First-principles data

DFT (PBEsol) predicts that BiS2 (C2/m, no. 12) (+1.6% uniaxial deformation along [100]) (remark: doubtful) has a hole mass (harmonic mean over directions) of 0.307 m_e.
DFT (PBE) predicts that GaAl2P2As (Imm2, no. 44) has a shear modulus (Hill average) of 45.43 GPa, a Young's modulus (Hill average) of 113.5 GPa, a Poisson's ratio (Hill average) of 0.249, a Vickers hardness (empirical estimate) of 6.859 GPa and a longitudinal speed of sound in a polycrystal of 6.402 km/s.
DFT (PBEsol) predicts that ilmenite-type MnTiO3 (-3% (0001) biaxial strain) has a volume of 10.2 Å³/atom. Experiment gives unstrained MnTiO3 (R-3) a volume of 10.89 Å³/atom (diffraction).
MACE-MPA-0 (machine-learned potential) gives ordered Mg0.5Cd0.5SnO3 (R3, no. 146) a formation energy of -1.91 eV/atom.
DFT (PBEsol) gives ordered PbZr0.5Ti0.5O3 (P4mm, no. 99) (+2.4% (001) biaxial strain) a lowest optical phonon at the zone centre (negative if imaginary) of -159.4 cm⁻¹.
DFT-LDA predicts that SnO2 (P3221) (remark: doubtful: it includes the strain energy of another functional's geometry) has an energy relative to the rutile structure of 506.0 meV/atom.
PET-MAD-S 1.6 (machine-learned potential) predicts that Ba2ZrPbO6 (P4/mmm) has a bulk modulus of 135 GPa.
DFT (PBEsol) predicts that pyrite-type SiO2 (Pa-3, no. 205) (P = 8 GPa) has a theoretical smallest direct gap of 4.413 eV. Experimentally, SiO2 (P42/mnm) at ambient pressure has an optical gap of 8.75 eV (single crystal, 290 K, optical absorption threshold).
DFT (PBE) predicts that Nd2Ir2O7 pyrochlore has a largest spin moment on one atom of 2.811 μB. When it is measured, the ordered moment is 2.4 μB (pyrochlore, powder, for Nd, neutron scattering).
r2SCAN meta-GGA gives Ta2WRu (P4/mmm, no. 123) (+3% uniaxial deformation along [110]) a volume of 16.4 Å³/atom.
MACE-MPA-0 (machine-learned potential) predicts that B6AsSb5 (Cm, no. 8) has a shear modulus (Hill average) of 54.66 GPa, a Young's modulus (Hill average) of 142.1 GPa, a Poisson's ratio (Hill average) of 0.300, a Vickers hardness (empirical estimate) of 8.254 GPa, a longitudinal speed of sound in a polycrystal of 5.731 km/s and a transverse speed of sound in a polycrystal of 3.065 km/s.
DFT (PBEsol) predicts that ordered LiCl0.8Br0.2 (R-3m, no. 166) has an electron effective mass of 0.45 m_e.
DFT (PBEsol) predicts that orthorhombic MgGeN2 (+0.75% (001) biaxial strain) has a volume of 11.9 Å³/atom.
r2SCAN meta-GGA gives ZrVSiGe (Pmm2) (at 10 GPa) a density of states within about 0.2 eV of the Fermi level of 0.462 states/eV per atom.
DFT-LDA predicts that ZnSiN2 (P-6m2) has a lowest optical phonon at the zone centre (negative if imaginary) of -233.2 cm⁻¹.
PBE+U predicts that Rb2KCrO3 (P21/c) has a magnetic moment of 0.00 μB/atom.